Calculated properties

When Co substituting for Mg in Mg3N2 (Ia-3) (1 in 24) is calculated with GGA-PBEsol (remark: doubtful), the theoretical widest gap near the Fermi level is 0.482 eV. Measurements on undoped Mg3N2 (Ia-3) find a band gap of 2.8 eV.
When oxygen-site sulfur (next to 1 Nb) in NbTaLi2O6 (Pmm2) (substituted fraction x = 1/18) is calculated with GGA-PBEsol, the theoretical widest gap near the Fermi level is 1.102 eV and the theoretical gap between filled and empty levels is 1.102 eV.
When TiAl2PbO6 (C2/c) is calculated with B3LYP, the theoretical widest gap near the Fermi level is 5.256 eV and the theoretical gap between filled and empty levels is 5.256 eV.
When lithium-site magnesium in LiO (P42/mnm) (substituted fraction x = 1/16) is calculated with HSE06 hybrid DFT, the theoretical widest gap near the Fermi level is 2.572 eV, the theoretical gap between filled and empty levels is 2.572 eV, the net spin moment of the cell is 1 μB and the largest spin moment on one atom is 0.464 μB. In experiments on undoped LiO (P63/mmc), the optical gap is 3.0 eV (powder, 295 K, UV/Vis diffuse reflectance).
When CuKC2 (P42/mmc) is calculated with RS-DDH, the theoretical widest gap near the Fermi level is 3.852 eV and the theoretical gap between filled and empty levels is 3.852 eV.
We ran SCAN+rVV10 on La2SiO5 (P21/c) and found that its theoretical widest gap near the Fermi level is 5.043 eV and its theoretical gap between filled and empty levels is 5.043 eV. In the lab, it shows an optical gap of 4.94 eV (undoped, indirect Tauc plot, diffuse reflectance).
We ran revPBE0 on a neutral Zn-on-Sr antisite (3-fold site) in Sr2ZnAsBi (P21/m) (30-atom cell) and found that its theoretical widest gap near the Fermi level is 1.275 eV and its theoretical gap between filled and empty levels is 1.275 eV.
When Zn2Cd2SSe3 (P3m1) is calculated with DD-r2SCANH, the theoretical widest gap near the Fermi level is 2.332 eV and the theoretical gap between filled and empty levels is 2.332 eV.
We ran HSE12s on H substituting for F (7-fold site) in SrAg6F8 (R-3) (1 in 16) and found that its theoretical widest gap near the Fermi level is 2.997 eV and its theoretical gap between filled and empty levels is 2.997 eV.
When Ag3PSe4 (Pmn21) is calculated with DD-PBE0, the theoretical widest gap near the Fermi level is 1.221 eV and the theoretical gap between filled and empty levels is 1.221 eV.
We ran r2SCAN meta-GGA on a neutral selenium self-interstitial in Zn3Be2SSe4 (I-4m2) (50 atoms per supercell) and found that its theoretical widest gap near the Fermi level is 2.447 eV and its theoretical gap between filled and empty levels is 2.447 eV.
When a neutral silicon-site vacancy (site 4 of 4) in Si2C3 (Cm) (50 atoms per supercell) is calculated with HSE12, the theoretical widest gap near the Fermi level is 0.912 eV, the theoretical gap between filled and empty levels is 0.912 eV, the net spin moment of the cell is 2 μB and the largest spin moment on one atom is 0.386 μB.
We ran PBE0 on oxygen-site nitrogen in Lu2O2S (P-3m1) (substituted fraction x = 1/12) and found that its theoretical widest gap near the Fermi level is 2.478 eV, its theoretical gap between filled and empty levels is 2.143 eV, its net spin moment of the cell is 1 μB and its largest spin moment on one atom is 0.517 μB. As measured, undoped Lu2O2S (P-3m1) has a band gap of 4.48 eV (powder, diffuse reflectance).
We ran HSE06 hybrid DFT on a neutral O vacancy (site 1 of 4) in TiSi3O8 (P3) (36-atom cell) and found that its theoretical widest gap near the Fermi level is 5.472 eV and its theoretical gap between filled and empty levels is 5.472 eV.
We ran HSE06 hybrid DFT on Al5InSb6 (Pm) and found that its theoretical widest gap near the Fermi level is 1.647 eV and its theoretical gap between filled and empty levels is 1.647 eV.
We ran B1WC on selenium-site iodine (site 2 of 4) in KAsSe2 (Cc) (substituted fraction x = 1/16) (remark: doubtful) and found that its theoretical widest gap near the Fermi level is 1.110 eV.
When titanium-site tellurium in orthorhombic TiBaO3 (substituted fraction x = 1/6) is calculated with DD-RSH-CAM, the theoretical widest gap near the Fermi level is 3.584 eV and the theoretical gap between filled and empty levels is 3.584 eV. As measured, undoped TiBaO3 (tetragonal perovskite) has a band gap of 3.2 eV (approximate value).
When a neutral oxygen-site vacancy (site 1 of 6) in WZn2CuO6 (P1) (30 atoms per supercell) is calculated with PBE0 (remark: doubtful: the result may owe much to the strain of another method's geometry), the theoretical widest gap near the Fermi level is 1.373 eV and the theoretical gap between filled and empty levels is 1.373 eV.
When niobium-site ruthenium in VNbO5 (Pnma) (substituted fraction x = 1/4) is calculated with WC (remark: doubtful: the moment doesn't fit the electron count, so bands are partly filled on this k-mesh), the theoretical widest gap near the Fermi level is 0.471 eV and the theoretical gap between filled and empty levels is 0.000 eV.
When ZrHfY4O10 (P-1) is calculated with HLE17, the theoretical widest gap near the Fermi level is 4.745 eV and the theoretical gap between filled and empty levels is 4.745 eV.
We ran RS-DDH on SrGeN2 (I-42d) and found that its theoretical widest gap near the Fermi level is 4.049 eV and its theoretical gap between filled and empty levels is 4.049 eV.
When Al4In4PAs7 (R3m) is calculated with GGA-PBEsol, the theoretical widest gap near the Fermi level is 0.485 eV and the theoretical gap between filled and empty levels is 0.485 eV.
We ran HSE06+D3(BJ) on a neutral chlorine-site vacancy (site 1 of 3) in TiCl3 (C2/c) (32 atoms per supercell) and found that its theoretical widest gap near the Fermi level is 0.941 eV, its theoretical gap between filled and empty levels is 0.941 eV, its net spin moment of the cell is 9 μB and its largest spin moment on one atom is 1.211 μB.
We ran HISS on indium-site aluminum in InSiTe3 (P-31m) (substituted fraction x = 1/6) and found that its theoretical widest gap near the Fermi level is 1.298 eV and its theoretical gap between filled and empty levels is 1.298 eV.